Bi6O12Te (R-3, no. 148); r2SCAN; density 8.79 g/cm3; energy above the convex hull of competing phases 12 meV atom⁻¹; cohesive energy Ec 3.91 eV atom⁻¹
CaO32Sn4Sr23 (Cmmm, no. 65); r²SCANh; calculated band gap in the presence of spin-orbit coupling 3.75 eV; density 4.92 g/cm3; energy above the convex hull of competing phases 35 meV atom⁻¹
NaLaTi2O6 (R3); r2SCAN (remark: no self-trapped carrier was found); electron self-trapping energy 0.00 eV; energy gain from electron self-localization on a metal or metalloid atom 0.00 eV
dicalcium manganate (Ca2MnO4) (I41/acd, no. 142); r²SCAN+U; maximum on-site magnetic moment 2.50 μ_B; saturation magnetic polarisation Js 0.00 T; energy gain of the FM state over the most stable alternative spin configuration -34 meV per magnetic atom; vs experiment: ordered moment = 2.6 μB (for Mn, 1.5 K, neutron powder diffraction)
BiO4Pd2 (P-1, no. 2), (100) face; r2SCAN; surface energy per unit area 0.88 J/m²
Hg8Zn7BeS16 (P1); r²SCANh; V/N 22.1 A^3/atom
Cd2P4SiSn (I-4, no. 82), Na_{Cd} center; r²SCAN, against HSE06's band edges; ionization energy of the deepest defect level, measured from the nearer band edge 0.20 eV; acceptor ionisation energy (EA − EV) 0.20 eV
Cr3Ni7 (C2/m), (10-1) surface; r2SCAN; surface energy per unit area 2.57 J/m²
Zr3BiTe (P21/m); r2SCAN; net spin moment 0.00 μB per atom
FeCoB (Fmmm), (131) surface; r2SCAN; r2SCAN molecular adsorption energy of H2O -0.64 eV
molybdenum ferrite (Fe2MoO4) (Imma, no. 74); r2SCAN; density 5.82 g/cm3; energy above the convex hull of competing phases 121 meV atom⁻¹; cohesive energy Ec 5.36 eV atom⁻¹
AgCuSnTe3 (P21/m, no. 11), (001) face; r²SCAN+rVV10; work function Φ 4.59 eV
ordered Hf0.25Zr0.75 (P63/mmc, no. 194), (11-21) face; r2SCAN (remark: on (11−21), O nearest to Hf and Zr, H to Zr); dissociation barrier of adsorbed H2O (r2SCAN) 0.10 eV; ETS for H2O dissociation in r2SCAN -0.983 eV
Cd3In2Se6 (R3, no. 146); r²SCAN+rVV10; density 5.45 g/cm3; energy above the convex hull of competing phases 21 meV atom⁻¹; cohesive energy Ec 3.00 eV atom⁻¹
Gd7Pt2Te2 (Imm2, no. 44); r²SCAN+rVV10; density 9.46 g/cm3; energy above the convex hull of competing phases 3 meV atom⁻¹; cohesive energy Ec 5.39 eV atom⁻¹; DOS at EF 0.61 per eV per atom
CrB-type ScSi (Cmcm); r2SCAN; formation energy -0.87 eV atom⁻¹
Ru2SiY2 (C2/c, no. 15); r2SCAN; net spin moment 0.00 μB per atom
Au3Ga3Li (R3m, no. 160); r2SCAN; net spin moment 0.00 μB per atom
ordered GeTe0.5Se0.5 (R3m, no. 160); r²SCAN+rVV10; V/N 25.1 A^3/atom
Ag16Be7NiGe8S32 (C2); r²SCANh (remark: the magnetic order is undecided); maximum on-site magnetic moment 1.50 μ_B; saturation magnetic polarisation Js 0.02 T
B2La3N3 (P2/m, no. 10); HSE06; calculated band gap 0.00 eV
double hexagonal close-packed lanthanum metal; r2SCAN; formation energy 0.00 eV atom⁻¹
AsCu3SSe3 (Cm, no. 8); r2SCAN; H adsorption energy (r2SCAN) -0.36 eV; r2SCAN Ead(CH3) 0.27 eV; ΔE(H*) − ΔE(CH3*) computed with r2SCAN -0.63 eV
RbAgO2 (Cmcm); r2SCAN; density 4.42 g/cm3; energy above the convex hull of competing phases -37 meV atom⁻¹; cohesive energy Ec 3.08 eV atom⁻¹